Computed values

YSc2As3 in I4/mmm; DFT (r2SCAN); computed band-gap energy 0.00 eV
titanium selenide (TiSe5) in Cmcm, (010) in-plane biaxial strain of +2.4%; r²SCAN+D3(BJ); mean atomic volume 25.1 Å³/atom
Mn-Pb compound MnPb4 in Fmmm, (001) in-plane biaxial strain of +1%; CHGNet 0.3.0 (machine-learned potential) (remark: not the ground state); strain energy per atom 0.714 meV per atom; mean biaxial stress (tension positive) 0.337 GPa
infinite-layer SrCuO2 in P4/mmm, -0.75% uniaxial strain along [001]; PBEsol+SOC; density of states within about 0.2 eV of the Fermi energy 0.183 states/eV per atom; mean Fermi speed 6.624 10⁵ m/s
Ir-Cu-Zn-Ga compound IrCuZnGa in I-4m2; hybrid DFT (HSE06); computed band-gap energy 0.00 eV
MnAl in P4/mmm, +3% uniaxial strain along [110]; PBEsol+DMFT; highest long-lived on-site d-electron moment in the paramagnetic (PM) phase 2.250 μ_B; largest unscreened (instantaneous) d-shell local moment 2.748 μ_B
Zr-W-Mn compound ZrWMn4 in F-43m; hybrid DFT (HSE06); density of states within about 0.2 eV of the Fermi energy 0.663 states/eV per atom
SbSeI in P63mc; DFT (LDA); hole eff. mass (directional harmonic avg.) 1.035 mₑ
Y2ScZn6Al6 in Fmmm, -1.2% uniaxial strain along [001]; PET-OMat-S (machine-learned potential); strain energy per atom 1.036 meV per atom; uniaxial stress (+ tensile, − compressive) -1.513 GPa
C20H16Br2 in P-1; r²SCAN+rVV10 (remark: doubtful: the cell isn't fully relaxed); electron band mass 1.55 mₑ
sodium rhenium oxide (NaReO4) in I41/amd; DFT-PBEsol; formation energy -1.74 eV/atom; vs expt.: NaReO4 (I41/a): formation enthalpy = -249.4 kcal/mol (298 K)
FeNi7B4 in Cmm2; DFT-PBEsol; bulk modulus B 275 GPa
C6H14N2 in P21/c; PET-MAD-S 1.6+D3(BJ) (machine-learned potential); mean atomic volume 7.6 Å³/atom; vs expt.: volume = 8.56 Å³/atom (170 K, diffraction)
titanium niobium oxide (TiNbO4) in I-4m2, same cell size and shape as HfNbO4; EV93 (remark: doubtful: the cells may be in different spin or electronic states, so their differences needn't come from the stated change); density of states within about 0.2 eV of the Fermi energy 0.494 states/eV per atom
chromium manganese arsenide (CrMnAs2) in Pmn21, (100) in-plane biaxial strain of -0.5%; DFT (r2SCAN); density of states within about 0.2 eV of the Fermi energy 0.539 states/eV per atom; degree of spin polarisation around EF -35.39 %; maximum local spin moment 2.517 μ_B
Co2Ag3Cu3 in Amm2, +1.5% shear strain between [010] and [001]; DFT (r2SCAN); density of states within about 0.2 eV of the Fermi energy 0.425 states/eV per atom; degree of spin polarisation around EF -35.37 %; maximum local spin moment 1.875 μ_B; strain energy per atom 0.782 meV per atom; τ_shear 1.188 GPa